First-principles data

tetragonal Cs₂PdI₂Cl₄(312) surface (No. 139) / r²SCAN+rVV10 / surface energy σ 0.29 J/m²
BaPaRhIr (Pmmn), (001) surface / r2SCAN / workfunction 1.92 eV
threefold vacancy beside Sc in HfO2 at Δμ(O) = −3 eV / HSE06 (remark: Fermi level 2 eV below the conduction edge) / defect formation energy 2.35 eV
rhombohedral NaLa₂H₂S₂ (No. 166) / r2SCAN / calculated energy gap 0.00 eV
tetragonal W₄Re₂B₃ (No. 140) / r2SCAN / net magnetization 0.00 μ_B/atom
La3Rh2Cu2Zn4 (Immm), (011) surface / r2SCAN / r2SCAN molecular adsorption energy of CH₄ -0.18 eV
Cd2SbCl7 (R-3m), (10-17) surface / r²SCAN+rVV10 / surface energy σ 0.10 J/m²
tetragonal ThRhPt (No. 139) / r2SCAN / formation energy per atom -1.14 eV/atom
BaAu (Cmcm), (111) surface / PBE / workfunction 2.48 eV
LiBe2AlO4 (R-3m) / r2SCAN / formation energy per atom -2.94 eV/atom
tetragonal TaAs (No. 109) / r²SCAN with spin-orbit coupling / r2SCAN average energy separation of spin-split bands at the Fermi level 180 meV
rhombohedral CaMgO₂ (No. 166) / r2SCAN / net magnetization 0.00 μ_B/atom
cubic NdNi₄Tl (No. 216) / r2SCAN / density 10.73 g/cc / density of states at the Fermi level 0.587 per eV per atom
tetragonal Li₂BaGeS₄ (No. 121) / HSE06 / calculated smallest direct gap 3.22 eV [lab value: band gap 3.66 eV (powder)]
cubic RbPaO₃ (No. 221) / r²SCAN+rVV10 / net magnetization 0.00 μ_B/atom
cubic CsKMg₂F₆ (No. 225), gap: HSE06, wavelength: 589, thickness: 500 / r²SCAN with independent particles and HSE06's gap, at long wavelengths / static refractive index in the independent-particle approximation 1.48 / long-wavelength birefringence in the independent-particle approximation 0.000
Ni5Al (P2/m), (001) surface / RPBE / RPBE adsorption energy of C 3.23 eV / RPBE adsorption energy of O -0.45 eV / RPBE adsorption energy of C relative to that of O 3.68 eV
ZnCl2 (P-3m1) / r²SCAN+rVV10 / density 3.60 g/cc / energy above the lowest-energy combination of other phases 16 meV/atom / energy of cohesion 2.84 eV/atom [lab value: ZnCl2 (phase not stated): cohesive energy 789.14 kJ/mol (standard enthalpy of atomisation at 298 K); ZnCl2 (α, I-42d): density 2.91 g/cm³]
trigonal K₂TiF₆ (No. 164) / r2SCAN / net magnetization 0.00 μ_B/atom
ε-Hf₃N₂ / r2SCAN / density 13.50 g/cc / energy of cohesion 7.34 eV/atom / density of states at the Fermi level 0.25 per eV per atom
rhombohedral Li₂Nb₈Rh₇Pt₂ (No. 166) / r²SCAN+rVV10 / density 10.39 g/cc / energy above the lowest-energy combination of other phases 194 meV/atom / energy of cohesion 6.13 eV/atom / density of states at the Fermi level 0.90 per eV per atom
singly negative NV centre in zinc-blende SiC subjected to a lattice strain of (+2, +2, −1) percent / ΔSCF r²SCAN with transition dipole from the orbitals / radiative lifetime (τr) 84.3 ns
SnS:Na ([Na] = 10^18.25 cm⁻³, growth temperature 300 °C, anion share 1) / VASP (PBEsol with hybrid band edges) (remark: an upper limit) / log₁₀ of the charge carried by compensating defects in e per cm³ 12
tetragonal ZnB₂O₄ (No. 82) / r2SCAN / formation energy per atom -2.32 eV/atom